Calculated properties

Formula, Symmetry, Case, experimental value, Theory, Remark, Formation energy [eV per atom]
3R-NbS2, "R3m, No. 160", "nanosheet, 1 layer", -, DFT-LDA, doubtful: it includes the strain energy of another functional's geometry, -1.2
AuTe2I, Pmma, -, -, GGA-PBE, -, -0.2
GeSSe3Sn, "Pm, No. 6", -, -, r2SCAN+D3(BJ), -, -0.3
Pb2TeSe, Cm, -, -, GGA-PBE, -, -0.4
K3O12RbTa4, "C2, No. 5", -, -, DFT-LDA, doubtful: it includes the strain energy of another functional's geometry, -3.0
ordered Sn0.5Si0.5O2, "Fmmm, No. 69", -, -, r²SCAN, -, -2.1
CdCoIrSi, "P4mm, No. 99", -, -, GGA-PBEsol, -, -0.3
InAl2As3, P3m1, -, -, GGA-PBEsol, -, -0.3
Al4Mg, "R-3m, No. 166", -, -, PET-MAD-S 1.6 (machine-learned potential), -, 0.0
As2In4NSb, "Pm, No. 6", -, -, PET-MAD-S 1.6 (machine-learned potential), -, -0.1
Zr2AlC MAX phase, P63/mmc, -, -, PET-OMat-S (machine-learned potential), -, -0.7
β-BFe, "Pnma, No. 62", -, formation enthalpy -73 kJ/mol (quoted from thermochemical reference data), GGA-PBE, doubtful: it includes the strain energy of another functional's geometry, -0.4